First-principles data

When cesium thallium trichloride (Fm-3m, no. 225) is calculated with DFT-r2SCAN, the V/N is 34.7 Å3/atom.
When Ag2ClF (P4/mmm, no. 123) is calculated with r²SCAN+rVV10, the V/N is 17.7 Å3/atom.
We ran PET-OMAD-S (machine-learned potential) on silver gallium disulfide (Pmn21, no. 31) and found that its V/N is 21.3 Å3/atom. Experimentally, AgGaS2 (I-42d) has a volume of 21.30 Å³/atom (diffraction).
When α-beryllium monoxide (+3% uniaxial strain along [11-20]) is calculated with MACE-MPA-0 (machine-learned potential), the V/N is 7.2 Å3/atom. As measured, unstrained BeO (P63mc) has a volume of 6.90 Å³/atom (diffraction).
We ran GFN1-xTB (tight binding) on MoSSe (P-6m2) (+3% uniaxial strain along [11-20]) (remark: doubtful: it relaxed to a cell whose proportions differ from the given one's by over 8%) and found that its V/N is 19.3 Å3/atom.
We ran PET-OMat-S (machine-learned potential) on RuNi (P4/mmm, no. 123) (+3% uniaxial strain along [100]) and found that its V/N is 12.4 Å3/atom.
When ordered Sc0.875Al0.125N (P2/m, no. 10) is calculated with PET-OMat-S (machine-learned potential), the V/N is 11.2 Å3/atom.
When Pb3SnTe4 (P4/mmm, no. 123) is calculated with PET-OMAD-S (machine-learned potential), the V/N is 32.9 Å3/atom.
We ran PET-MAD-S 1.6 (machine-learned potential) on TiMoAl2 (P3m1, no. 156) and found that its V/N is 16.0 Å3/atom.
We ran DFT-r2SCAN on Nb3VC2 (P3m1, no. 156) and found that its V/N is 13.3 Å3/atom.
We ran DFT-PBEsol on zirconium(IV) oxide (P42/nmc, no. 137) (+1% uniaxial strain along [001]) and found that its V/N is 11.2 Å3/atom. In the lab, unstrained ZrO2 (P42/nmc) shows a volume of 11.16 Å³/atom (diffraction).
We ran MACE-MPA-0 (machine-learned potential) on HfTi2MoN4 (P3m1, no. 156) (at 4.5 GPa) and found that its V/N is 10.1 Å3/atom.
When LaLuAl2O6 (I-42m, no. 121) is calculated with SevenNet-l3i5 (machine-learned potential), the V/N is 10.6 Å3/atom.
When zinc-blende aluminum monophosphide (F-43m, no. 216) is calculated with rSCAN, the V/N is 20.5 Å3/atom.
When K2TaVO6 (P4mm, no. 99) is calculated with DFT-PBE, the V/N is 14.9 Å3/atom.
When Mg7La (P4/mmm, no. 123) (+1% biaxial strain in the (001) plane) is calculated with SevenNet-l3i5 (machine-learned potential), the V/N is 25.5 Å3/atom.
We ran DFT-r2SCAN on MgGa3 (Pm-3m, no. 221) and found that its V/N is 17.7 Å3/atom.
When Rb4HCl3 (P4/mmm) is calculated with DFT-PBEsol, the V/N is 33.4 Å3/atom.
We ran DFT-PBEsol on ordered In0.25Ga0.75N (Cm, no. 8) and found that its V/N is 12.3 Å3/atom.
When TaTiRu2 (P4/mmm, no. 123) (-1.5% biaxial strain in the (100) plane) is calculated with MACE-MPA-0 (machine-learned potential), the V/N is 15.0 Å3/atom.
We ran DFT-r2SCAN on rock-salt scandium monosulphide (-1% biaxial strain in the (001) plane) and found that its V/N is 17.5 Å3/atom. Experiment gives unstrained ScS (Fm-3m) a volume of 17.23 Å³/atom (diffraction).
When Pb3C2Ge (P3m1, no. 156) is calculated with DFT-PBE, the V/N is 23.4 Å3/atom.
We ran SevenNet-l3i5 (machine-learned potential) on ZnCdGa4O8 (F-43m, no. 216) and found that its V/N is 11.4 Å3/atom.
We ran DFT-r2SCAN on ZrNbC2 (Pmmn) and found that its V/N is 12.1 Å3/atom.